r²SCAN run on γ-Nb4N3, external pressure of 4 GPa finished: average volume per atom = 11.7 A^3/atom
GGA-PBEsol run on zinc-blende ZnS (space group F-43m) finished: average volume per atom = 19.2 A^3/atom; vs lab value: volume = 19.84 Å³/atom (diffraction)
revTPSS run on wurtzite CdS (space group P63mc) finished: average volume per atom = 25.8 A^3/atom; vs lab value: volume = 25.12 Å³/atom (diffraction)
GGA-PBEsol run on trigonal kalsilite (KAlSiO4) finished: average volume per atom = 14.5 A^3/atom; vs lab value: volume = 14.32 Å³/atom (diffraction)
GGA-PBE run on PtBi2 (space group P-3m1), relaxed from C2/m finished: average volume per atom = 28.0 A^3/atom; vs lab value: PtBi2 (Pa-3): volume = 25.09 Å³/atom (diffraction)
LDA run on ZrSi4CGe4 (space group R3m), external pressure of 3 GPa finished: average volume per atom = 17.8 A^3/atom
r²SCAN run on SnPbGe2 (space group P-4m2), (110) in-plane biaxial strain of -1.5% finished: average volume per atom = 29.9 A^3/atom
SevenNet-l3i5 (machine-learned potential) run on ScCuTe2 (space group P3m1) finished: average volume per atom = 26.3 A^3/atom